Simulation summary

With Boltzmann equation in PET-MAD, on a structure that the potential relaxed and DFT didn't, we obtain for monoclinic KGaSe<sub>2</sub> (C2/c) (temperature: 300) a Tr(κ<sub>L</sub>)/3 at room temperature (BTE, ML interatomic potential) of 1.05 W/m-K, a lattice thermal conductivity along the most conductive direction at room temperature from the Boltzmann transport equation with a machine-learned potential of 2.01 W/m-K, a smallest eigenvalue of κ<sub>lat</sub> (ML potential, phonon BTE, T = 300 K) of 0.56 W/m-K, a lattice thermal conductivity anisotropy ratio κ<sub>max</sub>/κ<sub>min</sub> at room temperature (BTE, machine-learned potential) of 3.58, an average lattice thermal conductivity without isotope scattering at room temperature from the Boltzmann transport equation with a machine-learned interatomic potential of 1.06 W/m-K and an avg. phonon linewidth/frequency (300 K, BTE, ML potential) of 5.2 %.
With Boltzmann equation in PET-MAD, on a structure that the potential relaxed and DFT didn't, we obtain for orthorhombic BaB<sub>2</sub>S<sub>4</sub> (Cccm) (temperature: 300) a Tr(κ<sub>L</sub>)/3 at room temperature (BTE, ML interatomic potential) of 7.59 W/m-K, a lattice thermal conductivity along the most conductive direction at room temperature from the Boltzmann transport equation with a machine-learned potential of 16.82 W/m-K, a smallest eigenvalue of κ<sub>lat</sub> (ML potential, phonon BTE, T = 300 K) of 2.88 W/m-K, a lattice thermal conductivity anisotropy ratio κ<sub>max</sub>/κ<sub>min</sub> at room temperature (BTE, machine-learned potential) of 5.84, an average lattice thermal conductivity without isotope scattering at room temperature from the Boltzmann transport equation with a machine-learned interatomic potential of 7.86 W/m-K and an avg. phonon linewidth/frequency (300 K, BTE, ML potential) of 1.6 %.
With Boltzmann equation in PET-MAD, on a structure that the potential relaxed and DFT didn't, we obtain for marcasite FeTe<sub>2</sub> (Pnnm) (temperature: 300, grain: 50) a Tr(κ<sub>L</sub>)/3 at room temperature (BTE, ML interatomic potential) of 16.51 W/m-K, a lattice thermal conductivity along the most conductive direction at room temperature from the Boltzmann transport equation with a machine-learned potential of 17.15 W/m-K, a smallest eigenvalue of κ<sub>lat</sub> (ML potential, phonon BTE, T = 300 K) of 16.05 W/m-K, a lattice thermal conductivity anisotropy ratio κ<sub>max</sub>/κ<sub>min</sub> at room temperature (BTE, machine-learned potential) of 1.07, an average lattice thermal conductivity without isotope scattering at room temperature from the Boltzmann transport equation with a machine-learned interatomic potential of 17.61 W/m-K and an avg. phonon linewidth/frequency (300 K, BTE, ML potential) of 0.5 %. Experimentally, FeTe2 (Pnnm) has a thermal conductivity of 3.36 W/(m K) (polycrystal, 300 K, measured total).
With Boltzmann equation in PET-MAD (on a structure that the potential relaxed and DFT didn't), we obtain for rhombohedral GaAlBiSb (R3m) (temperature: 300, grain: 50) a Tr(κ<sub>L</sub>)/3 at room temperature (BTE, ML interatomic potential) of 19.80 W/m-K, a lattice thermal conductivity along the most conductive direction at room temperature from the Boltzmann transport equation with a machine-learned potential of 21.20 W/m-K, a smallest eigenvalue of κ<sub>lat</sub> (ML potential, phonon BTE, T = 300 K) of 17.1 W/m-K, a lattice thermal conductivity anisotropy ratio κ<sub>max</sub>/κ<sub>min</sub> at room temperature (BTE, machine-learned potential) of 1.24, an average lattice thermal conductivity without isotope scattering at room temperature from the Boltzmann transport equation with a machine-learned interatomic potential of 20.00 W/m-K and an avg. phonon linewidth/frequency (300 K, BTE, ML potential) of 0.4 %.
Calculations on ZrNCl (Pmmn) (temperature: 300) with Boltzmann equation in PET-MAD, on a structure that the potential relaxed and DFT didn't yield a Tr(κ<sub>L</sub>)/3 at room temperature (BTE, ML interatomic potential) of 5.35 W/m-K, a lattice thermal conductivity along the most conductive direction at room temperature from the Boltzmann transport equation with a machine-learned potential of 9.23 W/m-K, an average lattice thermal conductivity without isotope scattering at room temperature from the Boltzmann transport equation with a machine-learned interatomic potential of 5.48 W/m-K, an avg. phonon linewidth/frequency (300 K, BTE, ML potential) of 4.5 %, a wave-like tunneling fraction of κ<sub>L</sub> at room temperature from the Boltzmann transport equation with a machine learning potential of 2 % and a fractional four-phonon scattering rate Γ<sub>4</sub>/Γ<sub>tot</sub> of heat-carrying phonons at room temperature from the Boltzmann transport equation (BTE) using an ML interatomic potential of 17 %.
Calculations on trigonal DyYO<sub>2</sub>Se (P-3m1) (temperature: 300) with Boltzmann equation in PET-OMat, on a structure that the potential relaxed and DFT didn't yield a Tr(κ<sub>L</sub>)/3 at room temperature (BTE, ML interatomic potential) of 9.28 W/m-K, a lattice thermal conductivity along the most conductive direction at room temperature from the Boltzmann transport equation with a machine-learned potential of 11.30 W/m-K, a smallest eigenvalue of κ<sub>lat</sub> (ML potential, phonon BTE, T = 300 K) of 5.26 W/m-K, a lattice thermal conductivity anisotropy ratio κ<sub>max</sub>/κ<sub>min</sub> at room temperature (BTE, machine-learned potential) of 2.15, an average lattice thermal conductivity without isotope scattering at room temperature from the Boltzmann transport equation with a machine-learned interatomic potential of 9.54 W/m-K and an avg. phonon linewidth/frequency (300 K, BTE, ML potential) of 1.3 %.
With Boltzmann equation in PET-MAD, on a structure that the potential relaxed and DFT didn't, we obtain for tetragonal BiAsO<sub>4</sub> (I4<sub>1</sub>/amd) (temperature: 300) a Tr(κ<sub>L</sub>)/3 at room temperature (BTE, ML interatomic potential) of 3.42 W/m-K, a lattice thermal conductivity along the most conductive direction at room temperature from the Boltzmann transport equation with a machine-learned potential of 5.40 W/m-K, a smallest eigenvalue of κ<sub>lat</sub> (ML potential, phonon BTE, T = 300 K) of 2.43 W/m-K, a lattice thermal conductivity anisotropy ratio κ<sub>max</sub>/κ<sub>min</sub> at room temperature (BTE, machine-learned potential) of 2.23, an average lattice thermal conductivity without isotope scattering at room temperature from the Boltzmann transport equation with a machine-learned interatomic potential of 3.42 W/m-K and an avg. phonon linewidth/frequency (300 K, BTE, ML potential) of 2.8 %.
With Boltzmann equation in PET-MAD, on a structure that the potential relaxed and DFT didn't, we obtain for orthorhombic ordered Rb<sub>0.5</sub>K<sub>0.5</sub>O (C222<sub>1</sub>) (temperature: 300) a Tr(κ<sub>L</sub>)/3 at room temperature (BTE, ML interatomic potential) of 1.32 W/m-K, a lattice thermal conductivity along the most conductive direction at room temperature from the Boltzmann transport equation with a machine-learned potential of 1.49 W/m-K, a smallest eigenvalue of κ<sub>lat</sub> (ML potential, phonon BTE, T = 300 K) of 1.16 W/m-K, a lattice thermal conductivity anisotropy ratio κ<sub>max</sub>/κ<sub>min</sub> at room temperature (BTE, machine-learned potential) of 1.28, an average lattice thermal conductivity without isotope scattering at room temperature from the Boltzmann transport equation with a machine-learned interatomic potential of 1.32 W/m-K and an avg. phonon linewidth/frequency (300 K, BTE, ML potential) of 7.9 %.
Calculations on orthorhombic PtSiS (Pca2<sub>1</sub>) (temperature: 300) with Boltzmann equation in PET-OMAD (on a structure that the potential relaxed and DFT didn't) yield a Tr(κ<sub>L</sub>)/3 at room temperature (BTE, ML interatomic potential) of 40.00 W/m-K, a lattice thermal conductivity along the most conductive direction at room temperature from the Boltzmann transport equation with a machine-learned potential of 44.10 W/m-K, a smallest eigenvalue of κ<sub>lat</sub> (ML potential, phonon BTE, T = 300 K) of 34.2 W/m-K, a lattice thermal conductivity anisotropy ratio κ<sub>max</sub>/κ<sub>min</sub> at room temperature (BTE, machine-learned potential) of 1.29, an average lattice thermal conductivity without isotope scattering at room temperature from the Boltzmann transport equation with a machine-learned interatomic potential of 41.10 W/m-K and an avg. phonon linewidth/frequency (300 K, BTE, ML potential) of 0.2 %.
With Boltzmann equation in PET-OMat, on a structure that the potential relaxed and DFT didn't, we obtain for hexagonal LiTm<sub>2</sub>PS<sub>2</sub> (P6<sub>3</sub>mc) (temperature: 300) a Tr(κ<sub>L</sub>)/3 at room temperature (BTE, ML interatomic potential) of 5.90 W/m-K, a lattice thermal conductivity along the most conductive direction at room temperature from the Boltzmann transport equation with a machine-learned potential of 7.71 W/m-K, a smallest eigenvalue of κ<sub>lat</sub> (ML potential, phonon BTE, T = 300 K) of 2.28 W/m-K, a lattice thermal conductivity anisotropy ratio κ<sub>max</sub>/κ<sub>min</sub> at room temperature (BTE, machine-learned potential) of 3.38, an average lattice thermal conductivity without isotope scattering at room temperature from the Boltzmann transport equation with a machine-learned interatomic potential of 5.93 W/m-K and an avg. phonon linewidth/frequency (300 K, BTE, ML potential) of 2.2 %.
Calculations on orthorhombic AcTaO<sub>4</sub> (Cmc2<sub>1</sub>) (temperature: 300) with Boltzmann equation in PET-MAD, on a structure that the potential relaxed and DFT didn't yield a Tr(κ<sub>L</sub>)/3 at room temperature (BTE, ML interatomic potential) of 2.39 W/m-K, a lattice thermal conductivity along the most conductive direction at room temperature from the Boltzmann transport equation with a machine-learned potential of 3.84 W/m-K, a smallest eigenvalue of κ<sub>lat</sub> (ML potential, phonon BTE, T = 300 K) of 1.27 W/m-K, a lattice thermal conductivity anisotropy ratio κ<sub>max</sub>/κ<sub>min</sub> at room temperature (BTE, machine-learned potential) of 3.03, an average lattice thermal conductivity without isotope scattering at room temperature from the Boltzmann transport equation with a machine-learned interatomic potential of 2.39 W/m-K and an avg. phonon linewidth/frequency (300 K, BTE, ML potential) of 4.4 %.
With Boltzmann equation in PET-MAD, on a structure that the potential relaxed and DFT didn't, we obtain for monoclinic LaCuTeS (P2<sub>1</sub>/c) (temperature: 300) a Tr(κ<sub>L</sub>)/3 at room temperature (BTE, ML interatomic potential) of 1.69 W/m-K, a lattice thermal conductivity along the most conductive direction at room temperature from the Boltzmann transport equation with a machine-learned potential of 2.19 W/m-K, a smallest eigenvalue of κ<sub>lat</sub> (ML potential, phonon BTE, T = 300 K) of 1.23 W/m-K, a lattice thermal conductivity anisotropy ratio κ<sub>max</sub>/κ<sub>min</sub> at room temperature (BTE, machine-learned potential) of 1.78, an average lattice thermal conductivity without isotope scattering at room temperature from the Boltzmann transport equation with a machine-learned interatomic potential of 1.70 W/m-K and an avg. phonon linewidth/frequency (300 K, BTE, ML potential) of 2.3 %.
Calculations on monoclinic Na<sub>5</sub>Mg<sub>7</sub>Ag<sub>2</sub>Sb<sub>7</sub> (Pm) (temperature: 300) with Boltzmann equation in PET-MAD, on a structure that the potential relaxed and DFT didn't yield a Tr(κ<sub>L</sub>)/3 at room temperature (BTE, ML interatomic potential) of 0.50 W/m-K, a lattice thermal conductivity along the most conductive direction at room temperature from the Boltzmann transport equation with a machine-learned potential of 0.60 W/m-K, a smallest eigenvalue of κ<sub>lat</sub> (ML potential, phonon BTE, T = 300 K) of 0.44 W/m-K, a lattice thermal conductivity anisotropy ratio κ<sub>max</sub>/κ<sub>min</sub> at room temperature (BTE, machine-learned potential) of 1.35, an average lattice thermal conductivity without isotope scattering at room temperature from the Boltzmann transport equation with a machine-learned interatomic potential of 0.51 W/m-K and an avg. phonon linewidth/frequency (300 K, BTE, ML potential) of 5.8 %.
Calculations on trigonal CaMgHgP<sub>2</sub> (P3m1) (temperature: 300, grain: 50) with Boltzmann equation in PET-MAD, on a structure that the potential relaxed and DFT didn't yield a Tr(κ<sub>L</sub>)/3 at room temperature (BTE, ML interatomic potential) of 2.27 W/m-K, a lattice thermal conductivity along the most conductive direction at room temperature from the Boltzmann transport equation with a machine-learned potential of 2.46 W/m-K, a smallest eigenvalue of κ<sub>lat</sub> (ML potential, phonon BTE, T = 300 K) of 1.87 W/m-K, a lattice thermal conductivity anisotropy ratio κ<sub>max</sub>/κ<sub>min</sub> at room temperature (BTE, machine-learned potential) of 1.32, an average lattice thermal conductivity without isotope scattering at room temperature from the Boltzmann transport equation with a machine-learned interatomic potential of 2.29 W/m-K and an avg. phonon linewidth/frequency (300 K, BTE, ML potential) of 2.5 %.
With Boltzmann equation in PET-MAD, on a structure that the potential relaxed and DFT didn't, we obtain for β-ZrNI (temperature: 300) a Tr(κ<sub>L</sub>)/3 at room temperature (BTE, ML interatomic potential) of 12.32 W/m-K, an average lattice thermal conductivity without isotope scattering at room temperature from the Boltzmann transport equation with a machine-learned interatomic potential of 12.40 W/m-K, an avg. phonon linewidth/frequency (300 K, BTE, ML potential) of 1.4 %, a wave-like tunneling fraction of κ<sub>L</sub> at room temperature from the Boltzmann transport equation with a machine learning potential of 1 %, a fractional four-phonon scattering rate Γ<sub>4</sub>/Γ<sub>tot</sub> of heat-carrying phonons at room temperature from the Boltzmann transport equation (BTE) using an ML interatomic potential of 6 % and a cutoff MFP giving half of the total lattice thermal conductivity at room temperature by the BTE with a machine-learned force field of 88.5 nm.
With Boltzmann equation in PET-MAD, on a structure that the potential relaxed and DFT didn't, we obtain for trigonal YMgPS (P3m1) (temperature: 300) a Tr(κ<sub>L</sub>)/3 at room temperature (BTE, ML interatomic potential) of 9.50 W/m-K, a lattice thermal conductivity along the most conductive direction at room temperature from the Boltzmann transport equation with a machine-learned potential of 9.77 W/m-K, a smallest eigenvalue of κ<sub>lat</sub> (ML potential, phonon BTE, T = 300 K) of 8.95 W/m-K, a lattice thermal conductivity anisotropy ratio κ<sub>max</sub>/κ<sub>min</sub> at room temperature (BTE, machine-learned potential) of 1.09, an average lattice thermal conductivity without isotope scattering at room temperature from the Boltzmann transport equation with a machine-learned interatomic potential of 9.59 W/m-K and an avg. phonon linewidth/frequency (300 K, BTE, ML potential) of 1.1 %.
Calculations on K2TlSb2 (Pnma) (temperature: 300) with Boltzmann equation in PET-MAD, on a structure that the potential relaxed and DFT didn't yield a Tr(κ<sub>L</sub>)/3 at room temperature (BTE, ML interatomic potential) of 0.23 W/m-K, a lattice thermal conductivity along the most conductive direction at room temperature from the Boltzmann transport equation with a machine-learned potential of 0.26 W/m-K, a smallest eigenvalue of κ<sub>lat</sub> (ML potential, phonon BTE, T = 300 K) of 0.21 W/m-K, a lattice thermal conductivity anisotropy ratio κ<sub>max</sub>/κ<sub>min</sub> at room temperature (BTE, machine-learned potential) of 1.21, an average lattice thermal conductivity without isotope scattering at room temperature from the Boltzmann transport equation with a machine-learned interatomic potential of 0.23 W/m-K and an avg. phonon linewidth/frequency (300 K, BTE, ML potential) of 5.9 %.
Calculations on orthorhombic Ba<sub>2</sub>Pb (Pnma) (temperature: 300) with Boltzmann equation in PET-MAD, on a structure that the potential relaxed and DFT didn't yield a Tr(κ<sub>L</sub>)/3 at room temperature (BTE, ML interatomic potential) of 0.74 W/m-K, a lattice thermal conductivity along the most conductive direction at room temperature from the Boltzmann transport equation with a machine-learned potential of 0.78 W/m-K, a smallest eigenvalue of κ<sub>lat</sub> (ML potential, phonon BTE, T = 300 K) of 0.69 W/m-K, a lattice thermal conductivity anisotropy ratio κ<sub>max</sub>/κ<sub>min</sub> at room temperature (BTE, machine-learned potential) of 1.13, an average lattice thermal conductivity without isotope scattering at room temperature from the Boltzmann transport equation with a machine-learned interatomic potential of 0.74 W/m-K and an avg. phonon linewidth/frequency (300 K, BTE, ML potential) of 2.1 %.
Calculations on rhombohedral Ba<sub>2</sub>PbZrO<sub>6</sub> (R-3) (temperature: 300) with Boltzmann equation in PET-OMat (on a structure that the potential relaxed and DFT didn't) yield a Tr(κ<sub>L</sub>)/3 at room temperature (BTE, ML interatomic potential) of 1.90 W/m-K, a lattice thermal conductivity along the most conductive direction at room temperature from the Boltzmann transport equation with a machine-learned potential of 2.00 W/m-K, a smallest eigenvalue of κ<sub>lat</sub> (ML potential, phonon BTE, T = 300 K) of 1.80 W/m-K, a lattice thermal conductivity anisotropy ratio κ<sub>max</sub>/κ<sub>min</sub> at room temperature (BTE, machine-learned potential) of 1.11, an average lattice thermal conductivity without isotope scattering at room temperature from the Boltzmann transport equation with a machine-learned interatomic potential of 1.90 W/m-K and an avg. phonon linewidth/frequency (300 K, BTE, ML potential) of 5.4 %.
Calculations on Li2HfSb2 (P-3m1) (temperature: 300, grain: 50) with Boltzmann equation in PET-MAD, on a structure that the potential relaxed and DFT didn't yield a Tr(κ<sub>L</sub>)/3 at room temperature (BTE, ML interatomic potential) of 3.63 W/m-K, a lattice thermal conductivity along the most conductive direction at room temperature from the Boltzmann transport equation with a machine-learned potential of 3.71 W/m-K, a smallest eigenvalue of κ<sub>lat</sub> (ML potential, phonon BTE, T = 300 K) of 3.47 W/m-K, a lattice thermal conductivity anisotropy ratio κ<sub>max</sub>/κ<sub>min</sub> at room temperature (BTE, machine-learned potential) of 1.07, an average lattice thermal conductivity without isotope scattering at room temperature from the Boltzmann transport equation with a machine-learned interatomic potential of 3.68 W/m-K and an avg. phonon linewidth/frequency (300 K, BTE, ML potential) of 1.3 %.
With Boltzmann equation in PET-MAD, on a structure that the potential relaxed and DFT didn't, we obtain for rhombohedral NaLuZn<sub>3</sub>S<sub>5</sub> (R3m) (temperature: 300) a Tr(κ<sub>L</sub>)/3 at room temperature (BTE, ML interatomic potential) of 5.35 W/m-K, an average lattice thermal conductivity without isotope scattering at room temperature from the Boltzmann transport equation with a machine-learned interatomic potential of 5.50 W/m-K, an avg. phonon linewidth/frequency (300 K, BTE, ML potential) of 1.9 %, a wave-like tunneling fraction of κ<sub>L</sub> at room temperature from the Boltzmann transport equation with a machine learning potential of 5 %, a fractional four-phonon scattering rate Γ<sub>4</sub>/Γ<sub>tot</sub> of heat-carrying phonons at room temperature from the Boltzmann transport equation (BTE) using an ML interatomic potential of 7 % and a cutoff MFP giving half of the total lattice thermal conductivity at room temperature by the BTE with a machine-learned force field of 36.7 nm.
Calculations on tetragonal Be<sub>2</sub>PdS<sub>3</sub> (P-4m2) (temperature: 300) with Boltzmann equation in PET-MAD, on a structure that the potential relaxed and DFT didn't yield a Tr(κ<sub>L</sub>)/3 at room temperature (BTE, ML interatomic potential) of 37.93 W/m-K, a lattice thermal conductivity along the most conductive direction at room temperature from the Boltzmann transport equation with a machine-learned potential of 51.32 W/m-K, a smallest eigenvalue of κ<sub>lat</sub> (ML potential, phonon BTE, T = 300 K) of 11.13 W/m-K, a lattice thermal conductivity anisotropy ratio κ<sub>max</sub>/κ<sub>min</sub> at room temperature (BTE, machine-learned potential) of 4.61, an average lattice thermal conductivity without isotope scattering at room temperature from the Boltzmann transport equation with a machine-learned interatomic potential of 41.35 W/m-K and an avg. phonon linewidth/frequency (300 K, BTE, ML potential) of 0.3 %.
Calculations on KAuF6 (R-3) (temperature: 300) with Boltzmann equation in PET-MAD, on a structure that the potential relaxed and DFT didn't yield a Tr(κ<sub>L</sub>)/3 at room temperature (BTE, ML interatomic potential) of 0.91 W/m-K, a lattice thermal conductivity along the most conductive direction at room temperature from the Boltzmann transport equation with a machine-learned potential of 1.04 W/m-K, a smallest eigenvalue of κ<sub>lat</sub> (ML potential, phonon BTE, T = 300 K) of 0.85 W/m-K, a lattice thermal conductivity anisotropy ratio κ<sub>max</sub>/κ<sub>min</sub> at room temperature (BTE, machine-learned potential) of 1.23, an average lattice thermal conductivity without isotope scattering at room temperature from the Boltzmann transport equation with a machine-learned interatomic potential of 0.91 W/m-K and an avg. phonon linewidth/frequency (300 K, BTE, ML potential) of 5.1 %.
With Boltzmann equation in PET-MAD, on a structure that the potential relaxed and DFT didn't, we obtain for chalcopyrite CuGaTe2 (I-42d) (temperature: 300) a Tr(κ<sub>L</sub>)/3 at room temperature (BTE, ML interatomic potential) of 12.20 W/m-K, a lattice thermal conductivity along the most conductive direction at room temperature from the Boltzmann transport equation with a machine-learned potential of 12.22 W/m-K, a smallest eigenvalue of κ<sub>lat</sub> (ML potential, phonon BTE, T = 300 K) of 12.18 W/m-K, a lattice thermal conductivity anisotropy ratio κ<sub>max</sub>/κ<sub>min</sub> at room temperature (BTE, machine-learned potential) of 1.00, an average lattice thermal conductivity without isotope scattering at room temperature from the Boltzmann transport equation with a machine-learned interatomic potential of 12.47 W/m-K and an avg. phonon linewidth/frequency (300 K, BTE, ML potential) of 1.0 %. In experiments on it, the thermal conductivity is 5.5 W/(m K) (polycrystal, 97% dense, 300 K, absolute steady-state method).